Simulation summary

| crystal | space group | system | lab value | theory | remark | result |
|---|---|---|---|---|---|---|
| BaHgSe₂ | Amm2 | +1% [100] uniaxial strain | - | r²SCAN | - | lattice constant a 4.444 Å; lattice constant b 11.66 Å; lattice constant c 9.886 Å; density 6.428 g/cm³; mean distance to the nearest neighbour 2.743 Å; shortest distance from Se to its first shell of neighbours 2.482 Å |
| RbKSb₂S₄ | C2 | (001)-plane biaxial strain: +1.6% | - | HSE | - | lattice constant a 9.123 Å; lattice constant b 9.901 Å; lattice constant c 6.901 Å; density 3.112 g/cm³; mean distance to the nearest neighbour 2.646 Å; shortest distance from Rb to its first shell of neighbours 3.326 Å |
| NiMoO3 | R-3 | -1% biaxial strain in the (0001) plane | - | r²SCAN | - | lattice constant a 4.816 Å; lattice constant c 15.01 Å; density 6.694 g/cm³; mean distance to the nearest neighbour 1.957 Å; shortest distance from Ni to its first shell of neighbours 1.948 Å; longest distance from Ni to its first shell of neighbours 2.105 Å |
| Cs₂FeCdC₆N₆ | Fm3̄m | P = 4 GPa | - | HSE | - | lattice constant a 10.54 Å; density 3.348 g/cm³; mean distance to the nearest neighbour 1.597 Å; shortest distance from N to its first shell of neighbours 1.163 Å; longest distance from N to its first shell of neighbours 1.163 Å; change in volume -6.514 % |
| Mo3WO12 | P1 | - | - | r²SCAN | - | lattice constant a 5.144 Å; lattice constant b 5.276 Å; lattice constant c 7.792 Å; density 5.211 g/cm³; mean distance to the nearest neighbour 1.759 Å |
| ZrAgZnIn | Cmm2 | - | - | GGA-PBEsol | - | lattice constant a 4.374 Å; lattice constant b 4.381 Å; lattice constant c 7.628 Å; density 8.617 g/cm³; mean distance to the nearest neighbour 2.799 Å; mean distance from Zr to its 12 nearest neighbours 3.028 Å |
| MgTiTa | P4/nmm | - | - | r²SCAN | - | lattice constant a 3.292 Å; lattice constant c 10.65 Å; density 7.282 g/cm³; mean distance to the nearest neighbour 2.880 Å |
| Cu₂CdSnSTe₃ | Cm | P = 1.5 GPa | - | r²SCAN | - | lattice constant a 8.516 Å; lattice constant b 8.539 Å; lattice constant c 7.277 Å; density 5.936 g/cm³; mean distance to the nearest neighbour 2.448 Å; shortest distance from Cu to its first shell of neighbours 2.269 Å |
| TiSi₃C₄ | R3m | - | - | r²SCAN | - | lattice constant a 3.128 Å; lattice constant c 31.18 Å; density 3.397 g/cm³; mean distance to the nearest neighbour 1.904 Å |
| WC-type HfS | P-6m2 | +2.4% biaxial strain in the (11-20) plane | unstrained HfS (hexagonal, P-6m2): a = 3.375, c = 3.435 Å | r²SCAN | - | lattice constant a 3.440 Å; lattice constant c 3.517 Å; density 9.905 g/cm³; mean distance to the nearest neighbour 2.629 Å; shortest distance from Hf to its first shell of neighbours 2.629 Å; longest distance from Hf to its first shell of neighbours 2.656 Å |
| MgCdZn₂Se₄ | Pmm2 | - | - | r²SCAN | - | lattice constant a 4.121 Å; lattice constant b 4.125 Å; lattice constant c 11.79 Å; density 4.835 g/cm³; mean distance to the nearest neighbour 2.513 Å |
| LaHg₃Al | I4mm | (001)-plane biaxial strain: +1% | - | r²SCAN | - | lattice constant a 4.678 Å; lattice constant c 11.13 Å; density 10.46 g/cm³; mean distance to the nearest neighbour 2.783 Å; shortest distance from La to its first shell of neighbours 3.505 Å; longest distance from La to its first shell of neighbours 3.724 Å |
| Ba₂LaRuO₆ | R3̄ | +2% [0001] uniaxial strain | - | HSE | not the ground state | lattice constant a 6.019 Å; lattice constant c 14.93 Å; density 6.493 g/cm³; mean distance to the nearest neighbour 2.154 Å; shortest distance from La to its first shell of neighbours 2.354 Å; longest distance from La to its first shell of neighbours 2.354 Å |
| GaAl₂N₃ | I4̄m2 | -1.5% [001] uniaxial strain | - | r²SCAN | - | lattice constant a 3.141 Å; lattice constant c 13.01 Å; density 4.288 g/cm³; mean distance to the nearest neighbour 1.898 Å; shortest distance from Al to its first shell of neighbours 1.887 Å; longest distance from Al to its first shell of neighbours 1.894 Å |
| Sc₂GaN₃ | I4/mmm | (001)-plane biaxial strain: +1% | - | HSE | - | lattice constant a 3.171 Å; lattice constant c 13.06 Å; density 5.100 g/cm³; mean distance to the nearest neighbour 2.123 Å; shortest distance from Sc to its first shell of neighbours 2.123 Å; longest distance from Sc to its first shell of neighbours 2.283 Å |
| ilmenite-type MgSiO₃ | - | +1.5% [11̄00] uniaxial strain | unstrained MgSiO3 (R-3): a = 4.729, c = 13.559 Å (diffraction); unstrained MgSiO3 (ilmenite, R-3): density = 3.81 g/cm³ (from X-ray cell) | r²SCAN | - | lattice constant a 4.778 Å; lattice constant c 13.54 Å; density 3.775 g/cm³; mean distance to the nearest neighbour 1.812 Å; shortest distance from Mg to its first shell of neighbours 1.991 Å; longest distance from Mg to its first shell of neighbours 2.196 Å |
| CaO₂ | Pna2₁ | - | a = 7.103, b = 3.594, c = 5.926 Å (synchrotron powder X-ray diffraction, on the paper's own axes); CaO2 (I4/mmm): density = 3.23 g/cm³ | r²SCAN | - | lattice constant a 7.036 Å; lattice constant b 3.581 Å; lattice constant c 5.907 Å; density 3.217 g/cm³; mean distance to the nearest neighbour 1.783 Å; shortest distance from Ca to its first shell of neighbours 2.365 Å |
| Ag2CdSiSe2Te2 | C2 | - | - | GGA-PBEsol | - | lattice constant a 13.42 Å; lattice constant b 6.041 Å; lattice constant c 6.014 Å; density 5.797 g/cm³; mean distance to the nearest neighbour 2.483 Å; β of the conventional cell 115.3 ° |
| Ba₂HgO₂Br₂ | C2/m | -1.2% [001] uniaxial strain | - | r²SCAN | - | lattice constant a 12.18 Å; lattice constant b 4.308 Å; lattice constant c 8.290 Å; density 5.981 g/cm³; mean distance to the nearest neighbour 2.568 Å; shortest distance from Ba to its first shell of neighbours 2.590 Å |
| CsNaCd₂Sb₂ | P3̄m1 | - | - | r²SCAN | - | lattice constant a 4.877 Å; lattice constant c 9.574 Å; density 5.255 g/cm³; mean distance to the nearest neighbour 3.102 Å |
| GaIn₄As₃P₂ | R3m | P = 1 GPa | - | r²SCAN | - | lattice constant a 4.177 Å; lattice constant c 51.37 Å; density 5.236 g/cm³; mean distance to the nearest neighbour 2.534 Å; shortest distance from Ga to its first shell of neighbours 2.439 Å; longest distance from Ga to its first shell of neighbours 2.502 Å |
| FrCuS | Cmcm | - | - | r²SCAN | - | lattice constant a 5.464 Å; lattice constant b 15.09 Å; lattice constant c 5.133 Å; density 5.001 g/cm³; mean distance to the nearest neighbour 2.635 Å |
| TaW₂N₃ | Cm | - | - | r²SCAN | - | lattice constant a 7.617 Å; lattice constant b 2.885 Å; lattice constant c 5.766 Å; density 15.76 g/cm³; mean distance to the nearest neighbour 2.188 Å; β of the conventional cell 100.9 ° |
| PbO | Pnma | P = 2 GPa | PbO (phase not stated) at ambient pressure: density = 9.21 g/cm³ | r²SCAN+rVV10 | - | lattice constant a 11.73 Å; lattice constant b 3.459 Å; lattice constant c 3.483 Å; density 10.49 g/cm³; mean distance to the nearest neighbour 2.216 Å; shortest distance from O to its first shell of neighbours 2.216 Å |